crystal  symmetry  system  theory  remark  result  measured
PdBiTe  P213  (001) surface, 10.0 Å film  r²SCAN+SOC  -  WF 4.43 eV  -
awaruite (Ni3Fe)  -  (311) facet, 5.3 Å film  DFT (LDA)  doubtful: it includes the strain energy of another functional's geometry  surface energy γ 3.45 J/m2  -
Pb3Zr2TiO9  P3m1  neutral point defect Vac(Pb) (site 1 of 3), 30-atom cell  TPSSh  -  computed largest gap near EF 3.420 eV; computed HOMO-LUMO gap 0.000 eV; M_tot per cell 1.999 Bohr magnetons; maximum local spin moment 0.229 Bohr magnetons  -
Cs2IrClBr5(100) surface  I4mm  7.4 Å film  DFT (r2SCAN)  -  maximum local spin moment 0.604 Bohr magnetons  -
Ag5InSn  C2/c  point defect Al(In), 1 in 4  OFR2  -  density of states N(E) averaged over approximately EF ± 0.4 eV 0.263 states/eV per atom  -
Mg4La2RhAg  Amm2  point defect Y(La) (13-fold site), 1 in 8  r²SCAN+SOC  -  density of states N(E) averaged over approximately EF ± 0.4 eV 0.566 states/eV per atom  -
silver metaborate  I-42d  -  hybrid DFT (HSE06)  -  computed band-gap energy 2.88 eV  -
Sr2Zn7In  P-4m2  -  DFT (r2SCAN)  -  density of states N(E) averaged over approximately EF ± 0.4 eV 0.446 states/eV per atom  -
Y2Rh2In(010) surface  Immm  5.8 Å film  r²SCAN+D3(BJ)  -  density of states N(E) averaged over approximately EF ± 0.2 eV 0.678 states/eV per atom  -
Zn5S4Te  I-4  (100) surface, 13.0 Å film  HISS  doubtful: it includes the strain energy of another functional's geometry  surface energy γ 0.95 J/m2  -
Ga7Al3  P-1  neutral point defect O(i), 30-atom cell  DFT (PBEsol)  doubtful  density of states N(E) averaged over approximately EF ± 0.4 eV 0.344 states/eV per atom  -
rock-salt quicklime  -  point defect Ag(Ca), 1 in 27  hybrid DFT (HSE06)  -  computed largest gap near EF 3.947 eV; computed HOMO-LUMO gap 0.632 eV; M_tot per cell 1 Bohr magnetons; maximum local spin moment 0.351 Bohr magnetons  undoped CaO (Fm-3m): band gap 7.0 eV
Zr2PtNiGe4  Pm  point defect Ga(Ge) (next to 2 Ni and 1 Pt), 1 in 16  DFT (LDA)  -  density of states N(E) averaged over approximately EF ± 0.4 eV 0.435 states/eV per atom  -
hexagonal close-packed tin(0001) surface  -  5.3 Å film  MS0  -  WF 4.13 eV  Sn (phase not stated): work function 4.42 eV (polycrystal, less well substantiated, contact potential difference)
Nb4CrN5  I4/m  -  DFT (PBEsol)  -  atomic volume 10.2 Å3/atom  -
Rh2AgSe4  I41/amd  neutral Rh interstitial, 28-atom cell  DFT (r2SCAN)  -  density of states N(E) averaged over approximately EF ± 0.4 eV 0.370 states/eV per atom  -